First-principles data

Sn3S5Se [R3]; rMS-RPBEl; theoretical energy gap: 1.52 eV
Cs2NaScCl6 double perovskite [Fm-3m]; hybrid DFT (HSE06); theoretical energy gap: 5.57 eV
Li2Ga3AlIn2 [Immm], in the unit cell of Zn2Ga3AlIn2; hybrid DFT (HSE06); theoretical energy gap: 0.00 eV
chalcopyrite ZnGeAs2, +3% biaxial strain in (100), no Poisson relaxation; DFT (r2SCAN); theoretical energy gap: 0.17 eV [lab value: unstrained ZnGeAs2 (chalcopyrite, I-42d): band gap = 1.15 eV (at Γ)]
1:2 ordered perovskite Ba3MgTa2O9, at 9 gigapascals; hybrid DFT (HSE06); theoretical energy gap: 4.97 eV
Hf5ZrC4N2 [C2/m]; DFT (PBEsol); theoretical energy gap: 0.00 eV
In2CdS4 [Fd-3m]; revTPSS; theoretical energy gap: 1.36 eV [lab value: band gap = 2.3 eV (thiospinel, powder, UV-vis/NIR diffuse reflectance)]
Sr2Cr2O5 [Pmmm]; DFT (LDA); theoretical energy gap: 0.00 eV
PdS2O5 [C2/c], ε_biax = +1.2% in the (010) plane; r2SCANh; theoretical energy gap: 2.00 eV
hexagonal LiO, uniaxially strained by +1.5% along [1-100], zero transverse strain; DD-r2SCANH; theoretical energy gap: 6.62 eV [lab value: unstrained LiO (P63/mmc): optical gap = 3.0 eV (powder, 295 K, UV/Vis diffuse reflectance)]
AgHg2AlS4 [I-42m]; hybrid DFT (HSE06); theoretical energy gap: 1.60 eV
36H-SiC [P3m1], -2.25% biaxial strain in (0001), no Poisson relaxation; DFT (PBEsol); theoretical energy gap: 1.61 eV [lab value: unstrained SiC (4H, P63mc): band gap = 3.27 eV (indirect)]
XeF2 [I4/mmm], +1.5% uniaxial strain along [001]; DD-PBE0; theoretical energy gap: 7.28 eV
Rb3NbO4 [I-42m]; DFT (PBEsol); theoretical energy gap: 3.31 eV
TiZrCN [R3m]; LAK; theoretical energy gap: 0.00 eV
Cu2MnSnS4 [Fmm2]; hybrid DFT (HSE06); theoretical energy gap: 1.43 eV [lab value: Cu2MnSnS4 (stannite, I-42m): band gap = 1.59 eV (direct)]
Y3Pt2Au3 [P-62m]; hybrid DFT (HSE06); theoretical energy gap: 0.00 eV
ZnSe [P63mc], starting from P63mc structure 1; GW (G0W0@r2SCAN); theoretical energy gap: 2.56 eV [lab value: ZnSe (phase not stated): band gap = 2.7 eV (300 K, direct; zincblende and wurtzite not distinguished)]
Hf2TiO5 [Cmc21], at 4 gigapascals; hybrid DFT (HSE06); theoretical energy gap: 1.52 eV
Hf2Ti2Cd2AlGa [Pmm2]; r2SCAN+SOC; theoretical energy gap: 0.00 eV
ZrMo2O8 [P-3m1]; vdW-DF-C09; theoretical energy gap: 3.14 eV
zinc-blende MgTe, uniaxial strain ∥ [111]: -3%; DFT (PBEsol); theoretical energy gap: 2.23 eV [lab value: unstrained MgTe (F-43m): band gap = 3.6 eV]
BeAg2SiS4 [C2], I-4 ordered phase; hybrid DFT (HSE06); theoretical energy gap: 3.43 eV
ScAg5 [C2/m], ε_biax = +1% in the (010) plane; hybrid DFT (HSE06); theoretical energy gap: 0.00 eV